Computed values

CdGaSbS in R3m by r²SCAN -> volume 27.2 Å³/atom
Pb2C in I-4m2 by optB86b-vdW -> volume 25.0 Å³/atom
9R-BaRuO3 in R-3m, +1.6% uniaxial strain along [0001] by r²SCAN -> volume 13.8 Å³/atom [expt.: unstrained BaRuO3 (R-3m): volume 13.78 Å³/atom (diffraction)]
K2HgSnSe4 in I-42m, at 1 GPa by r2SCAN+SOC -> volume 27.9 Å³/atom [expt.: K2HgSnSe4 (I-42m) at ambient pressure: volume 28.27 Å³/atom (diffraction)]